wurtzite silicon carbide, -0.8% uniaxial strain along [1-100]
functional: PBEsol
cell volume per atom: 10.3 Å³/atom
observed: unstrained SiC (P63mc): volume 10.34 Å³/atom (diffraction)

Ba2GaTaO6 (space group Fm-3m)
functional: PET-OMAD-S (machine-learned potential)
cell volume per atom: 13.0 Å³/atom

tetragonal Al2 As2 In1 P1 (space group I-4m2), -1% uniaxial strain along [110]
functional: TM
cell volume per atom: 23.3 Å³/atom

tetragonal CZTSe (Cu₂ZnSnSe₄) (space group I-42m)
functional: HSE06
cell volume per atom: 23.4 Å³/atom
observed: volume 22.93 Å³/atom (diffraction)

InGaTe2 (space group R-3m)
functional: r2SCAN+D4
cell volume per atom: 27.3 Å³/atom

SrSn2Te3 (space group P-3m1)
functional: LDA
cell volume per atom: 32.1 Å³/atom

monoclinic Hf1 Pt1 Ru1 Sb2 Ti1 (space group Cc), +2.4% uniaxial strain along [010]
functional: r2SCAN+rVV10
cell volume per atom: 20.2 Å³/atom

WRuAl2 (space group P4/mmm)
functional: MS-B86bl
cell volume per atom: 14.5 Å³/atom

CrSi2 (space group Fddd)
functional: PET-OMat-S (machine-learned potential)
cell volume per atom: 11.9 Å³/atom
observed: CrSi2 (P6422): volume 12.02 Å³/atom (diffraction)

Fe4Pt5 (space group I4/mmm)
functional: HSE06
remark: doubtful
cell volume per atom: 14.4 Å³/atom

cubic Cu2 La1 Mg1 (space group Fm-3m), +1.2% biaxial strain in the (111) plane
functional: r2SCAN-L
cell volume per atom: 20.5 Å³/atom

Ca3SnS4 (space group P4/mmm), at 6 GPa
functional: r2SCAN
cell volume per atom: 21.7 Å³/atom

monoclinic silver carbonate, at 10 GPa
functional: PBEsol
cell volume per atom: 10.8 Å³/atom
observed: Ag2CO3 (P21/m) at ambient pressure: volume 12.57 Å³/atom (diffraction)

hexagonal C1 Ga1 Sc3 (space group P6₃/mmc)
functional: SOGGA
cell volume per atom: 17.4 Å³/atom

monoclinic Ga1 Si1 Y2 (space group Pm)
functional: HSE06
cell volume per atom: 22.8 Å³/atom

rhombohedral Li2 Rb1 Sb1 (space group R-3m)
functional: r2SCAN
cell volume per atom: 30.1 Å³/atom

monoclinic C2 Li1 O2 (space group C2/m), -1% biaxial strain in the (010) plane
functional: mBEEF
cell volume per atom: 10.8 Å³/atom

In4SeS3 (space group Cm)
functional: LDA
cell volume per atom: 26.1 Å³/atom

MoN (space group R3m)
functional: PBEsol
cell volume per atom: 9.8 Å³/atom
observed: MoN (P63mc): volume 10.01 Å³/atom (diffraction)

CdHgZn3S3Te2 (space group Cm)
functional: PBEsol
cell volume per atom: 24.5 Å³/atom

InGa3Al2P6 (space group Pmm2)
functional: PBEsol
cell volume per atom: 21.0 Å³/atom

Cd2SnGeAs4 (space group I-42m)
functional: LDA
cell volume per atom: 25.8 Å³/atom

tetragonal calcium tungstate, at 6 GPa
functional: r2SCANh
cell volume per atom: 12.3 Å³/atom
observed: CaWO4 (I41/a) at ambient pressure: volume 13.02 Å³/atom (298 K, diffraction)

orthorhombic Ni1 Si1 V1 (space group Imma)
functional: BEEF-vdW
cell volume per atom: 11.9 Å³/atom